Calculated properties

r2SCAN run on GaNi₈Pt₂ (001) (space group C2/m, No. 12), 10.9 Å thick finished: D(E) averaged from about 0.2 eV below to about 0.2 eV above E_F = 0.923 states/eV per atom, spin polarization near E_F = -62.24 %, largest on-site spin moment = 0.882 μ_B
LDA run on AuSn₂ (space group C2/c, No. 15) (remark: doubtful: it includes the strain energy of another functional's geometry) finished: E_form = -0.1 eV per atom [experiment: AuSn2 (ε, orthorhombic, Pbca): formation enthalpy -42.5 kJ/mol]
OFR2 run on RbZnAuTe2 (space group Cmme) (remark: doubtful: it includes the strain energy of another functional's geometry) finished: E_form = -0.6 eV per atom
PBEsol run on ordered Y₃Mg₁.₅Zn₀.₅Ga (space group Cm, No. 8) finished: bulk elastic modulus = 56 GPa
SG4 run on BRh₂ (010) (space group Pnma, No. 62), 3.8 Å thick (remark: doubtful: it includes the strain energy of another functional's geometry) finished: surface energy per unit area = 2.2 J m-2
PET-OMat-S (machine-learned potential) run on K₂S₄SrZn₂ (space group C2/m, No. 12) finished: lowest optical phonon frequency at Γ (imaginary shown as negative) = 55.95 cm-1
BEEF-vdW run on In₃Ir₂Sc₃ (10-10) (space group P-62m, No. 189), 12.8 Å thick finished: WF = 3.7 eV
sX-LDA run on RhGaSe3 (space group P21/m), sheet, 1 layer finished: E_vac − E_VBM = 6.2 eV
r2SCAN run on AuTi₂ (001) (space group I4/mmm, No. 139), 22.3 Å thick finished: D(E) averaged from about 0.2 eV below to about 0.2 eV above E_F = 0.973 states/eV per atom
SCAN run on Br₆Ca₂Mn (space group C2/m, No. 12), free-standing 2D crystal, 2 ML finished: net magnetic moment μ = 0.6 μ_B/atom
HSE06 run on HfMn4P2 (space group P42/mnm), (001) surface, 9.0 Å film finished: D(E) averaged from about 0.2 eV below to about 0.2 eV above E_F = 0.437 states/eV per atom
PBEsol+DMFT run on Sc3Ir2Co (space group Cmmm) finished: maximum PM-phase persistent d-shell moment = 0.334 μ_B, largest instantaneous d-electron local moment = 1.452 μ_B, mass enhancement factor = 1.450
optPBE-vdW run on CoIr₂ (100) (space group C2/m, No. 12), 9.3 Å thick finished: D(E) averaged from about 0.2 eV below to about 0.2 eV above E_F = 1.475 states/eV per atom, spin polarization near E_F = -14.76 %, largest on-site spin moment = 1.524 μ_B
CAM-B3LYP run on wurtzite indium monoarsenide finished: calculated max. energy gap near E_F = 2.842 eV, calculated E_LUMO − E_HOMO = 2.842 eV [experiment: InAs (wurtzite, P63mc): band gap 0.48 eV (nanostructure, 10 K, polarized photocurrent spectroscopy)]
r2SCAN run on Zr2PdSe6 (space group C2/m), (100) surface, 9.9 Å film finished: E_vac − E_CBM = 5.0 eV
LDA run on chromium selenide bromide (space group P3m1, No. 156), free-standing 2D crystal, 3 ML (remark: doubtful) finished: E_vac − E_CBM = 4.4 eV
PBEsol run on BrNaO₂S (space group P2₁/m, No. 11) finished: m_h* (harmonic average over directions) = 0.811 m_e, G_H = 3.59 GPa, aggregate Young's modulus Y (VRH) = 9.81 GPa, isotropic Poisson ratio (VRH) = 0.364, isotropic aggregate V_P = 2.517 km/s
PBEsol+DMFT run on NiAs-type cobalt monoantimonide (space group P6₃/mmc, No. 194) finished: maximum PM-phase persistent d-shell moment = 0.145 μ_B, largest instantaneous d-electron local moment = 1.354 μ_B
HSE06 run on TaWN (space group P31m), (10-10) surface, 13.5 Å film finished: calculated E_gap = 0.0 eV
HSE12 run on Co₈Fe₂MnNi (space group Cmm2, No. 35) finished: net magnetic moment μ = 2.1 μ_B/atom
r2SCAN+rVV10 run on LaNiO3 (space group R-3c), V substituting for Ni, 1 in 8 (remark: doubtful) finished: D(E) averaged from about 0.4 eV below to about 0.4 eV above E_F = 0.111 states/eV per atom
r2SCAN run on GaReSi (110) (space group P4/nmm, No. 129), 4.5 Å thick finished: avg. NN distance r_NN = 2.508 Å, slab thickness between the outermost nuclei = 2.429 Å, minimum distance between any two atoms = 2.447 Å
rVV10 run on Ge3SiC4 (space group P-6m2) finished: calculated max. energy gap near E_F = 1.493 eV, calculated E_LUMO − E_HOMO = 1.493 eV
HSE06 run on Ir₂Mo (space group I4₁/amd, No. 141) (remark: doubtful: it includes the strain energy of another functional's geometry) finished: E_form = -0.3 eV per atom
HSE06 run on BiMg₅ (10-10) (space group R32, No. 155), 9.6 Å thick finished: WF = 3.5 eV
r2SCAN run on AuCu₈ (110) (space group I4/mmm, No. 139), 10.9 Å thick finished: surface energy per unit area = 1.8 J m-2
HSE06 run on TaTi (100) (space group P4/nmm, No. 129), 4.9 Å thick (remark: doubtful: it includes the strain energy of another functional's geometry) finished: surface energy per unit area = 2.0 J m-2
rVV10 run on Se₄TaW (space group Pmma, No. 51), neutral vacant W site, 24-site supercell, all Δμ = 0 relative to the elemental phases finished: formation energy E_f = 2.7 eV
r2SCAN run on lanthanum diselenide (space group C2/m, No. 12), neutral interstitial Cu atom, 24 atoms per supercell finished: largest atomic shift in the host crystal = 0.315 Å
r2SCAN run on ordered Hf₂Al₀.₇₅Ga₀.₂₅N (space group R-3m, No. 166) finished: density ρ = 10.93 g/cm3, avg. NN distance r_NN = 2.404 Å, unit cell dimension a = 6.344 Å, c = 21.38 Å, average bond length from Ga to its 12 closest atoms = 3.050 Å, average bond length from Al to its 12 closest atoms = 3.053 Å
PBEsol run on BiGa₅Sr₅ (space group P-6m2, No. 187), neutral vacant Sr site (14-fold site), 33-site supercell, all Δμ = 0 relative to the elemental phases finished: formation energy E_f = 0.8 eV
PBEsol run on CHfN₂Nb₃ (space group C2, No. 5), Sb atom occupying a Nb lattice site (site 3 of 3), site fraction 1/15 finished: substitution energy = 4.5 eV